formula  symmetry  system  observed  functional  remark  formation energy [eV/atom]
PtPdTe2  P-3m1, No. 164  3 + 3 superlattice  -  DFT (PBEsol)  -  -0.3
Au4AgSr  P-6m2, No. 187  -  -  MS-B86bl  doubtful: it includes the strain energy of another functional's geometry  -0.4
B2 CuPd  -  -  formation enthalpy -25.3 kJ/mol, or -0.131 eV/atom  DFT (PBEsol)  -  -0.1
CaLi2PH  Cmcm, No. 63  -  -  SevenNet-0 (machine-learned potential)  -  -0.7
Zn2CuLaSi  Imm2, No. 44  -  -  SOGGA  -  -0.5
AgLi3H4Se2S2  P1, No. 1  1 + 1 superlattice  -  PET-OMat-S (machine-learned potential)  -  -0.6
Ta2Ti2WRu3  P4mm  2 + 2 superlattice  -  PET-MAD-S 1.6 (machine-learned potential)  -  -0.5
Ti3MoCu2  P4/mmm  -  -  DFT (PBEsol)  -  -0.1
Pd4Mn4Co2PtFe  P1, No. 1  2 + 2 superlattice  -  r2SCAN meta-GGA  not the ground state  -0.2
Al3CuPtRu  Cmmm, No. 65  1 + 1 superlattice  -  rMS-RPBEl  doubtful: it includes the strain energy of another functional's geometry  -0.7
FeMn  Pm-3m, No. 221  -  -  RPA@PBEsol  doubtful: it includes the strain energy of another functional's geometry  0.1
InNiCoMg  F-43m, No. 216  -  -  DFT-LDA  -  -0.1
GaAlFe4Ti2  P4/mmm, No. 123  1 + 1 superlattice  -  DFT (PBEsol)  -  -0.4
Ga2Pd2ScLa  P-3m1, No. 164  -  -  r2SCAN meta-GGA  -  -0.9
IrSrO3  Cmcm, No. 63  -  -  HSE06 hybrid DFT  -  -1.7
WNbSe4  P-6m2  -  -  r2SCAN+D3(BJ)  -  -0.8
Y5P  R-3m, No. 166  -  -  r2SCAN+D3(BJ)-ATM  doubtful: it includes the strain energy of another functional's geometry  -0.5
SnSiO4  I41/a, No. 88  -  -  AM05  -  -2.1
SnHgSr2  P4/mmm, No. 123  -  -  PET-MAD-S 1.6 (machine-learned potential)  -  -0.7
PtRhFe  I4mm, No. 107  -  -  PET-OMat-S (machine-learned potential)  not the ground state  -0.1
ScCd2N  R-3m, No. 166  -  -  r2SCAN+D3(BJ)  -  0.3
Al2Ta3Zr3  R32, No. 155  -  -  DFT (PBEsol)  -  -0.1
NbSe2  R-3m, No. 166  -  -  HSE06+D3(BJ)  -  -0.9
orthorhombic Ga2Se3  Imm2  -  Ga2Se3 (phase not stated): formation enthalpy -406 kJ/mol  r2SCAN+D4  -  -0.7
RuPdBaSiGe  C222, No. 21  1 + 1 superlattice  -  PET-OMAD-S (machine-learned potential)  -  -0.6
Nb2CaSrO6  P4/mmm, No. 123  2 + 2 superlattice  -  HSE06 hybrid DFT  doubtful: it includes the strain energy of another functional's geometry  -2.8
Rh10SnPb  Cmmm  2 + 2 superlattice  -  PET-OMat-S (machine-learned potential)  -  0.0
SrNa2SeS  P3m1, No. 156  3 + 3 superlattice  -  r2SCAN meta-GGA  -  -1.7
Ti2Ge  I4/mcm, No. 140  -  -  MS2  doubtful: it includes the strain energy of another functional's geometry  -0.6
Ir2YLaAs2  Imm2, No. 44  1 + 1 superlattice  -  r2SCAN meta-GGA  -  -1.2
BeMgCa2Sb2H2  P3m1, No. 156  3 + 3 superlattice  -  DFT (PBEsol)  -  -0.5
NbTaS4  P-6m2, No. 187  1 + 1 superlattice  -  rSCAN  doubtful: it includes the strain energy of another functional's geometry  -1.2